DFT results

Within r2SCAN+rVV10, CrCa2Cl6 (P-1) is found to have a computed min. direct gap of 1.67 eV.
Ba2CdWO6 (C2/m) was studied in HSE06, where its formation energy equals -2.42 eV atom⁻¹.
Within r2SCAN, Rb3OBr (Pm-3m) is found to have a formation energy of -1.43 eV atom⁻¹.
Al2AuPd4Y (I4/mmm) was studied in r2SCAN, where its shear modulus G equals 57.1 GPa and its Young's modulus equals 151 GPa.
Within r2SCAN, TcSc (Pmma) is found to have a magnetic moment of 0.00 μB/atom.
Zn3Pt4Li (P4/mmm) was studied in r2SCAN, where its V/N equals 13.7 Å^3/atom.
TaPO2N2 (I41md) (compare: mixture) was studied in PBEsol, where its GGA-PBEsol atomic volume equals 10.19 Å^3/atom and its energy of formation ΔE_f (GGA-PBEsol) equals -1.642 eV atom⁻¹.
AgAlSi2S6 (P42/m) was studied in PBE, where its density equals 2.58 g/cm³ and its cohesive energy equals 4.03 eV atom⁻¹.
LiBr3 (C2/m) was studied in r2SCAN, where its r2SCAN electronic dielectric constant equals 5.47.
Within r2SCAN+U, potassium monoferrite (P6322) is found to have a V/N of 19.0 Å^3/atom. In the lab, KFeO2 (Pbca) shows a volume of 15.55 Å³/atom (diffraction).
Within PBE, ordered MgTe0.5Se0.5 (I-42d) is found to have a density of 3.48 g/cm³, a formation energy ΔE_cp relative to the most competing phases of 13 meV atom⁻¹ and a cohesive energy of 3.07 eV atom⁻¹.
CrKSe2 (Fd-3m) was studied in r2SCAN, where its exchange splitting of the conduction band minimum equals 0.80 eV.
Within HSE06, CdTlO2Cl (C2/m) is found to have a computed energy gap of 0.95 eV.
GaPt2Y (P63/mmc) was studied in PBE, where its magnetic moment equals 0.00 μB/atom.
Within r2SCAN+U, Na3MnF6 (P21/c) is found to have a formation energy of -2.95 eV atom⁻¹.
iridium(IV) oxide (Pa-3) was studied in r2SCAN, where its density equals 12.78 g/cm³, its formation energy ΔE_cp relative to the most competing phases equals 82 meV atom⁻¹, its cohesive energy equals 5.14 eV atom⁻¹ and its electronic DOS g(E_F) equals 0.48 per eV per atom. Measurements on IrO2 (P42/mnm) find a density of 11.655 g/cm³. Measurements on IrO2 (tetragonal, P42/mnm) find a cohesive energy of 4.6736 eV per atom (0 K).
In3Ho5 (I422) was studied in r2SCAN (remark: 4f levels left out), where its computed energy gap equals 0.00 eV.
Within r2SCAN, Rh5EuH2 (Cmmm) is found to have a formation energy of -0.20 eV atom⁻¹.
BiSbS2Cl2 (Pmc21) was studied in HSE06, where its computed min. direct gap equals 2.11 eV.
Cs2TiSiS5 (P-1) was studied in r2SCAN+rVV10, where its computed energy gap equals 1.44 eV.
Within r2SCAN, InNa3P2 (I-42d) is found to have a formation energy of -0.52 eV atom⁻¹.
Within r2SCAN+rVV10, Hg2CuAsS4 (Cm) is found to have a formation energy ΔE_cp relative to the most competing phases of 63 meV atom⁻¹.
Within r2SCAN+U, Na2CuFeO4 (R-3m) is found to have a magnetic moment of 0.38 μB/atom.
Within r2SCAN, BiGaAu (Cmce) is found to have a magnetic moment of 0.00 μB/atom.